Simulation summary

DFT (LDA) gives Hf<sub>4</sub>S<sub>7</sub>Se [P3m1] ((0001) plane strained biaxially by -2.25%, remaining dimensions unchanged) an electron effective mass m* of 0.38 m₀. DFT-r2SCAN gives tetragonal ZrOS [P4/nmm] (ε<sub>biax</sub> = -3.6% in the (110) plane) a calculated electronic band gap of 1.08 eV. MACE-MPA-0 (machine-learned potential) gives ZnZrO<sub>2</sub>Se [P4/mmm] a lowest zone-centre optic mode frequency (negative when imaginary) of -235.0 cm-1. LDA (VWN) predicts that CdSn<sub>3</sub>O<sub>4</sub> [P4mm] has a calculated electronic band gap of 0.46 eV. DFT-r2SCAN predicts that Mn<sub>3</sub>Cr<sub>4</sub>O<sub>6</sub>F<sub>6</sub> [I-43m] has a largest on-site spin moment of 4.450 μ_B. MACE-MPA-0 (machine-learned potential) predicts that AlB<sub>2</sub>P<sub>2</sub>As [P3m1] has an E<sub>form</sub> of -0.12 eV per atom. PW91+SOC predicts that CaTiPd4P4 [C2/m] has a density of states within about 0.2 eV of the Fermi energy of 0.467 states/eV per atom. DFT-PBE predicts that Ba<sub>3</sub>SrZr<sub>2</sub>O<sub>8</sub> [Amm2] (uniaxially strained by +3% along [001], zero transverse strain) (remark: doubtful) has a directionally averaged hole effective mass (harmonic mean) of 1.463 m₀. DFT-PBE predicts that PbMoO5 [Amm2] has an E<sub>form</sub> of -1.30 eV per atom. TPSS predicts that Th<sub>2</sub>MnN<sub>3</sub> [C2/m] (remark: doubtful: it includes the strain energy of another functional's geometry) has an E<sub>form</sub> of -1.43 eV per atom. When GaN (P63mc) is measured, the electronic permittivity is 5.3 and the refractive index is 2.5 (wurtzite, 298 K, near band gap energy). DFT (LDA) predicts that GaN has a relative permittivity ε<sub>r</sub> (electronic contribution, averaged over directions) of 5.796 and a n<sub>avg</sub> (long-wavelength limit, mean over directions) of 2.408. DFT-PBE gives PdAg<sub>4</sub>Cd<sub>2</sub>Au [R-3m] a cell volume per atom of 18.2 A^3/atom. DFT-r2SCAN predicts that Ru<sub>4</sub>Cu<sub>3</sub>Al<sub>3</sub> [C2/m] (ε<sub>biax</sub> = +1.5% in the (001) plane) has a cell volume per atom of 13.1 A^3/atom. DFT-PBEsol gives HAlO<sub>2</sub> [Pa-3] (relaxed from Pa-3) a relative permittivity ε<sub>r</sub> (electronic contribution, averaged over directions) of 3.442. PBE+D3(BJ) gives Al<sub>4</sub>TeSe<sub>2</sub>S [P3m1] (shear strain of +0.75% between the [1-100] and [11-20] directions) a directionally averaged hole effective mass (harmonic mean) of 0.323 m₀, an energy difference ΔE with respect to the unstrained lattice of 0.148 meV/atom and a τ<sub>shear</sub> of 0.250 GPa. DFT-PBE predicts that CdNiTe2 [Cm] (remark: doubtful: it includes the strain energy of another functional's geometry) has an E<sub>form</sub> of -0.13 eV per atom. rSCAN gives ZrMnCoAl [F-43m] (remark: doubtful) a cell volume per atom of 15.2 A^3/atom. DFT (LDA) gives CuCoAl<sub>2</sub> [P4/mmm] a mass density of 6.244 g/cm3, a mean distance to the closest neighbouring atom of 2.455 angstrom, an a-axis lattice constant of 2.818 angstrom, a c of 5.907 angstrom and a mean distance between the copper site and the 8 closest atoms of 2.534 angstrom. MACE-MPA-0+D3(BJ) (machine-learned potential) predicts that Ga<sub>4</sub>TeSe<sub>2</sub>S [P3m1] (remark: without LO-TO splitting) has a maximum zone-center phonon frequency (no LO-TO splitting) of 299 cm-1. HSE03 gives LuInSi<sub>2</sub>O<sub>7</sub> [C2] a calculated electronic band gap of 5.15 eV. DFT-r2SCAN gives Ba<sub>2</sub>TiZrO<sub>6</sub> [P4/mmm] (with the lattice vectors of Ba<sub>2</sub>HfZrO<sub>6</sub>) a Hill shear modulus of 90.79 GPa, a modulus of elasticity (Hill average) of 220.0 GPa, a C11 of 243.0 GPa, a C12 of 73.27 GPa and a C13 of 71.24 GPa. As measured, unstrained Si3N4 (cubic spinel, Fd-3m) has a band gap of 4.8 eV (powder, soft X-ray absorption and emission spectroscopy). r²SCAN+D3(BJ) gives Si<sub>3</sub>N<sub>4</sub> [Fd-3m] (with the lattice vectors of Ge<sub>3</sub>N<sub>4</sub>) a calculated minimum direct band gap of 3.312 eV. Experimentally, BiI (C2/m) has a volume of 39.78 Å³/atom (diffraction). DFT (LDA) predicts that beta-BiI [C2/m] has a cell volume per atom of 38.2 A^3/atom. MACE-MPA-0 (machine-learned potential) gives Ga<sub>4</sub>Sb<sub>3</sub>P [P-43m] a cell volume per atom of 27.3 A^3/atom.